Crystal & Space group & Case & Functional & Remark & Result & measured \\
\hline
CuAu-ordered CuAlSe2 & - & - & ωB97X & - & calculated min. direct gap 6.503 eV & CuAlSe2 (I-42d): band gap = 2.67 eV (295 K) \\
ordered SnS0.25Se0.75 & #166 & -3.6% [1-100] uniaxial strain & DFT-r2SCAN & - & min. optical phonon freq. at Γ (imag. as negative) -62.92 cm-1 & - \\
LaScIr & P4/nmm & - & DFT-r2SCAN & - & ρ 8.730 g/cc; average nearest-neighbour interatomic distance 2.712 Å; a-axis lattice constant 4.632 Å; lattice parameter c 6.668 Å; ⟨dNN⟩ (Ir site, 5-fold coordination) 2.740 Å & - \\
Si5C & #119 & (001) in-plane biaxial strain of +2.25% & DFT-r2SCAN & - & strain along the (001) plane normal -1.552 % & - \\
intermetallic MnCo3Ga4 & #123 & +2% [001] uniaxial strain & DFT-PBEsol & without LO-TO splitting & ω_max(Γ) 260 cm-1 & - \\
Rb3TlCl4 (rubidium thallium chloride) & #139 & - & rev-vdW-DF2 & - & calculated bandgap 3.75 eV & - \\
CdCN2 & #166 & - & DFT-HSE06 & - & calculated bandgap 3.63 eV & - \\
LaGaSe2 (lanthanum gallium selenide) & #31 & - & PET-OMat-S (machine-learned potential) & without LO-TO splitting & ω_max(Γ) 214 cm-1 & - \\
LiInMn2Sn2 & Imma & - & DFT-PBEsol & - & G_Hill 23.22 GPa; VRH-averaged elastic modulus E 58.89 GPa; maximum zone-centre vibrational frequency of the computational cell 319.9 cm-1; largest local magnetic moment (spin contribution) 2.691 μ_B; VRH Poisson's ratio 0.268; isotropic aggregate VP 3.258 km/s & - \\
ordered AlP0.75As0.25 & #156 & - & DFT-HSE06 & - & volume per atom 21.1 Å³ per atom & - \\
InAl2N3 (indium aluminum nitride) & #44 & (010) in-plane biaxial strain of +0.5% & PET-MAD-S 1.6 (machine-learned potential) & - & volume per atom 12.0 Å³ per atom & - \\
Cd2Mg2S3Se & Amm2 & - & DFT-r2SCAN & - & volume per atom 24.8 Å³ per atom & - \\
Zr4Rh4Bi3Sb & P-43m & - & DFT-PBEsol & - & volume per atom 21.2 Å³ per atom & - \\
Mg2C & Fm-3m & +3% biaxial strain in the (001) plane & DFT-r2SCAN & - & min. optical phonon freq. at Γ (imag. as negative) 341.8 cm-1; ε∞ (isotropic average) 8.265; n∞ (orientational average) 2.875 & - \\
CaCrMnP2 (calcium chromium manganese phosphide) & #119 & (100) in-plane biaxial strain of +1.5% & PET-OMat-S (machine-learned potential) & - & min. optical phonon freq. at Γ (imag. as negative) 160.0 cm-1 & - \\
CuAgIn2S4 (copper silver indium sulfide) & #82 & - & PET-OMat-S (machine-learned potential) & - & min. optical phonon freq. at Γ (imag. as negative) 42.02 cm-1 & - \\